[GW (G₀W₀@PBE)] ZrSnSSe3 in P3m1: calculated energy gap = 1.24 eV
[PBEsol] Ir2Pd in I4/mmm, +1.6% biaxial strain in the (001) plane, other dimensions held: calculated energy gap = 0.00 eV
[HSE06@PBE] ZnWO4 in P2/c, +1.5% uniaxial strain along [100], other dimensions held: calculated energy gap = 4.73 eV
[LAK] Zr2V3W4Mo in Cmm2, +3% uniaxial strain along [010]: calculated energy gap = 0.00 eV
[HSE06] CdPbSTe in R3m, on the lattice of CdHgSTe: calculated energy gap = 1.53 eV
[r2SCAN+rVV10] GeBiSbSe4 in R3m: calculated energy gap = 0.31 eV
[PBEsol] LuYTa2O8 in C2, on the lattice of LaYTa2O8: calculated energy gap = 4.01 eV
[WC] Sn2CSi5 in Cmm2: calculated energy gap = 0.00 eV
[PBEsol] CoNi2Cu in Cmmm: calculated energy gap = 0.00 eV
[PBE] Ga2BP3 in Cc: calculated energy gap = 1.06 eV
[r2SCAN] ZrNbTa2Si2 in Amm2, at 6 GPa: calculated energy gap = 0.00 eV
[HSE06@PBE] CsSrI3 in Pm-3m: calculated energy gap = 4.49 eV
[PW91] NbW2Si6 in C222, +3% uniaxial strain along [100]: calculated energy gap = 0.00 eV
[PBEsol] ordered In0.5Ga0.5N in Cm, +1.5% uniaxial strain along [100]: calculated energy gap = 0.27 eV [observed: In0.5Ga0.5N (alloy, wurtzite, P63mc): band gap 1.75 eV (film, 295 K, optical absorption)]
[HSE06] ordered GeS0.5Se0.25Te0.25 in Pm: calculated energy gap = 1.10 eV
[WC] BaPbSn2O6 in P4/mmm, -0.5% uniaxial strain along [001]: calculated energy gap = 0.79 eV